{"formula": "Ca2TiSiO6", "sg": "P4/mmm", "case": "+1% uniaxial strain along [110]", "xc": "LAK", "directionally averaged hole effective mass (harmonic mean) [m0]": 1.148, "strain energy [meV per atom]": 1.035, "axial stress under uniaxial loading (tensile positive) [GPa]": 3.357}
{"formula": "tetragonal NaLiO", "sg": "P4/nmm, no. 129", "case": "-2.4% equibiaxial strain in (001), other strain components zero", "xc": "PBE+D3(BJ)", "strain energy [meV per atom]": 6.145, "direction-averaged in-plane stress σ_ip (positive for tension) [GPa]": -4.408}
{"formula": "HgZnTe2", "sg": "P-4m2", "xc": "PET-MAD-S 1.6 (machine-learned potential)", "remark": "without LO-TO splitting", "highest phonon wavenumber at q = 0 (without LO–TO splitting) [1/cm]": 172}
{"formula": "orthorhombic Nb₃TaN₄", "sg": "Pmm2, no. 25", "xc": "MACE-MPA-0 (machine-learned potential)", "mean atomic volume [Å³/atom]": 11}
{"formula": "monoclinic Co₂GeSi", "sg": "P2₁, no. 4", "case": "biaxially strained by -1% in the (001) plane", "xc": "PBEsol", "strain energy [meV per atom]": 2.761, "direction-averaged in-plane stress σ_ip (positive for tension) [GPa]": -3.749}
{"formula": "orthorhombic ZnCdSi₄O₁₀", "sg": "Amm2, no. 38", "xc": "PBEsol", "E_form [eV/atom]": -2.3}
{"formula": "hexagonal LaCl3", "sg": "P63/m", "case": "-2.4% biaxial strain in the (0001) plane", "xc": "HSE06", "computed direct band gap [eV]": 5.872, "lab value": "unstrained LaCl3 (P63/m): band gap = 7.0 eV"}
{"formula": "PbSnF4", "sg": "C2221", "case": "+1% biaxial strain in the (010) plane", "xc": "r²SCAN", "computed direct band gap [eV]": 3.590, "lab value": "unstrained PbSnF4 (fluorite, Fm-3m): band gap = 3.5 eV (quenched to room temperature)"}
{"formula": "tetragonal Ge₂STe", "sg": "P4/mmm, no. 123", "xc": "r²SCAN", "mean atomic volume [Å³/atom]": 23}
{"formula": "antifluorite SnMg₂", "sg": "Fm3̄m, no. 225", "xc": "MACE-MPA-0 (machine-learned potential)", "remark": "without LO-TO splitting", "highest phonon wavenumber at q = 0 (without LO–TO splitting) [1/cm]": 199, "lab value": "highest zone-centre phonon = 221 cm⁻¹ (antifluorite, ceramic, 300 K, Raman spectroscopy)"}
{"formula": "monoclinic Mn₂CdO₃", "sg": "C2/m, no. 12", "case": "antiferromagnetic order between adjacent (010) planes", "xc": "PBEsol", "density [g/cm^3]": 6.550, "mean NN distance [angstrom]": 2.189}
{"formula": "orthorhombic Ti₂WNbO₈", "sg": "Imm2, no. 44", "case": "uniaxially strained by +2% along [010]", "xc": "PBE", "unit cell dimension a [angstrom]": 6.738, "unit-cell parameter b [angstrom]": 6.922, "c lattice constant [angstrom]": 5.880, "density [g/cm^3]": 6.061, "mean NN distance [angstrom]": 1.992, "d_min(Ti–first shell) [angstrom]": 1.978}